Calculated properties

* TiN, (110)-oriented surface, 8.9 Å film: DFT-PBEsol work function φ 3.13 eV [observed: TiN (Fm-3m): work function = 3.74 eV]
* orthorhombic PdNiGe₂ in Pmn2₁, (100)-oriented surface, 3.5 Å film: DFT-PBEsol work function φ 4.86 eV
* orthorhombic LaBi₂ in Cmce, (110)-oriented surface, 4.6 Å film: DFT-r2SCAN work function φ 4.14 eV
* Te in P3121, (0001) surface, 8.0 Å film: DFT-HSE06 work function φ 4.85 eV [observed: Te (hexagonal, P3121): work function = 4.95 eV]
* Cu, (001) slab, about 7 Å thick, with Al for the outermost Cu: r2SCAN+D3(BJ) work function φ 4.50 eV
* monoclinic MoReSe₄ in Cm, two-dimensional crystal, 1 layer: DFT-PBEsol work function φ 4.33 eV
* Fe2CoNi in Cmcm, (001) surface, 4.1 Å film: DFT-PBE work function φ 4.76 eV
* fluorite-type CoSi2 in Fm-3m, (111) surface, 9.2 Å film: DFT-PBEsol work function φ 5.22 eV [observed: CoSi2 (Fm-3m): work function = 4.62 eV (polycrystal)]
* tetragonal La₂Ni₂In in P4/mbm, (100)-oriented surface, 3.8 Å film: DFT (LDA) work function φ 2.61 eV
* NbC, (001) slab, about 9 Å thick: DFT-PBEsol work function φ 3.64 eV
* orthorhombic WMo₂ in Cmmm, (010)-oriented surface, 20.0 Å film: DFT-PBEsol work function φ 4.76 eV
* AgIn₂, (101) slab, about 9 Å thick, with Mg for the outermost In: DFT-PBE work function φ 3.64 eV
* tetragonal NbRu₂Al in P4/mmm, (110)-oriented surface, 8.8 Å film: PW91 work function φ 4.60 eV
* monoclinic TaWMoS₆ in Cm, two-dimensional crystal, 1 layer: DFT (LDA) work function φ 6.03 eV
* trigonal NbBiCl in P3m1, two-dimensional crystal, 4 layers: DFT (LDA) work function φ 4.09 eV
* monoclinic GaPb₂Sn₂ in P2/c, (100)-oriented surface, 6.1 Å film: DFT (LDA) work function φ 3.79 eV
* LaIrGe3 in I4mm, (100) surface, 4.4 Å film: optB88-vdW work function φ 4.25 eV
* hexagonal close-packed Y, (11-20)-oriented surface, 9.0 Å film: DFT-r2SCAN work function φ 3.05 eV [observed: Y (P63/mmc): work function = 3.1 eV (photoelectric measurement)]
* HfTiS2Se2 in Pm, sheet, 1 layer: DFT (LDA) (remark: doubtful) work function φ 5.63 eV
* L10 NiZn in P4/mmm, (110) surface, 7.7 Å film: DFT-PBE work function φ 4.47 eV
* rhombohedral Ti₂CN in R-3m, (10-10)-oriented surface, 5.2 Å film: DFT-PBEsol work function φ 4.05 eV
* hcp Pd, (0001)-oriented surface, 9.1 Å film: DFT-r2SCAN work function φ 5.26 eV [observed: Pd (Fm-3m): work function = 5.12 eV (given as chemical potential of solid metal)]
* rhombohedral NiPt in R-3m, (11-20)-oriented surface, 5.4 Å film: DFT (LDA) work function φ 5.05 eV
* orthorhombic TiNbCu₄ in Amm2, (110)-oriented surface, 3.8 Å film: DFT-r2SCAN work function φ 3.76 eV
* trigonal Pt₃Se₄Te₂ in P3m1, two-dimensional crystal, 2 layers: DFT-r2SCAN (remark: doubtful) work function φ 4.98 eV
* monoclinic IrCoGeSi in P2₁, (100)-oriented surface, 14.1 Å film: revPBE work function φ 4.53 eV
* L10 NiPd, (110)-oriented surface, 5.7 Å film: DFT-r2SCAN work function φ 4.86 eV
* LaSe, (110) slab, about 8 Å thick, with Pb for the outermost La: DFT-r2SCAN work function φ 3.57 eV
* InGaTe₂, germanium on the gallium site in a sheet, 11.1% Ge: DFT-r2SCAN (remark: doubtful) work function φ 4.49 eV
* zinc-blende TaC, (110)-oriented surface, 5.0 Å film: DFT-r2SCAN work function φ 3.88 eV [observed: TaC (Fm-3m): work function = 3.93 eV (298 K)]
* tetragonal Zn₂BVAs₄ in I-4, (100)-oriented surface, 13.4 Å film: DFT-PBEsol work function φ 4.67 eV
* hexagonal close-packed Ti, (0001)-oriented surface, 20.9 Å film: DFT-PBEsol work function φ 4.52 eV [observed: work function = 4.45 eV ((0001) face)]